Calculated properties

Crystal, Space group, Case, experiment, Functional, Volume per atom [A^3/atom]
Co2MnPd, "P4mm, no. 99", at 3 GPa, -, PET-OMat-S (machine-learned potential), 12.6
ordered Pt2Ge0.5Si0.5, "P4mm, no. 99", -, -, r2SCAN meta-GGA, 15.5
CuGaSn, P4/nmm, -, -, DFT (PBEsol), 18.8
Au2CdGeTe4, "I-42m, no. 121", -, -, r2SCAN meta-GGA, 31.6
InAl2N3, P-3m1, +1% uniaxial strain along [1-100], -, PET-OMat-S (machine-learned potential), 10.0
Fe3PbSn2, "P-6m2, no. 187", -, -, MACE-MPA-0 (machine-learned potential), 18.8
Cu2SnBr6, R-3, -, -, PBEsol+D3(BJ), 24.8
Rh5W3, "Amm2, no. 38", -, -, DFT (PBEsol), 14.2
FeMn2Ni, "Pmm2, no. 25", -, -, MACE-MPA-0 (machine-learned potential), 10.9
Pd5Ru, "P-62m, no. 189", -, -, HSE06 hybrid DFT, 14.6
MgMn4Sn, "F-43m, no. 216", -, -, SevenNet-0 (machine-learned potential), 13.7
L12 Fe3Pt, Pm-3m, -2.4% biaxial strain in the (110) plane, unstrained Fe3Pt (Pm-3m): volume 12.97 Å³/atom (diffraction), HSE06 hybrid DFT, 13.6